{"formula": "zinc orthovanadate", "sg": "R-3m, #166", "case": "(0001) in-plane biaxial strain of +1%", "xc": "MACE-MPA-0 (machine-learned potential)", "atomic volume [Å^3/atom]": 11.9}
{"formula": "WMo3Se8", "sg": "P-6m2, #187", "xc": "evGW0@r²SCAN", "theoretical energy gap [eV]": 1.30}
{"formula": "ilmenite CdSnO3", "sg": "R-3", "case": "+2.4% uniaxial strain along [1-100]", "xc": "HSE", "theoretical E_g (direct) [eV]": 2.803, "strain energy per atom [meV per atom]": 4.100, "uniaxial stress (+ tensile, − compressive) [GPa]": 4.211, "measured": "unstrained CdSnO3 (ilmenite, R-3): band gap 3.07 eV"}
{"formula": "C14H14N4O4", "sg": "P-1, #2", "case": "at a pressure of 1 GPa", "xc": "TASK", "theoretical E_g (direct) [eV]": 1.975}
{"formula": "Mn3P", "sg": "I-4, #82", "case": "-0.8% strain applied along the [001] axis", "xc": "HSE", "theoretical energy gap [eV]": 0.00, "measured": "unstrained Mn3P (I-4): band gap 0 eV (a metal, no gap)"}
{"formula": "Sr2Au2PAs", "sg": "P-6m2", "case": "+2.4% uniaxial strain along [11-20]", "xc": "r²SCAN", "atomic volume [Å^3/atom]": 24.3}
{"formula": "Zr4TaC4", "sg": "I4/m, #87", "xc": "r²SCAN+SOC", "average DOS within approximately ±0.2 eV of the Fermi level [states/eV per atom]": 0.447}
{"formula": "Ba2OHI", "sg": "P-1, #2", "case": "P-1 atomic arrangement with 57% mixed pairs", "xc": "MACE-MPA-0 (machine-learned potential)", "bulk modulus B [GPa]": 20}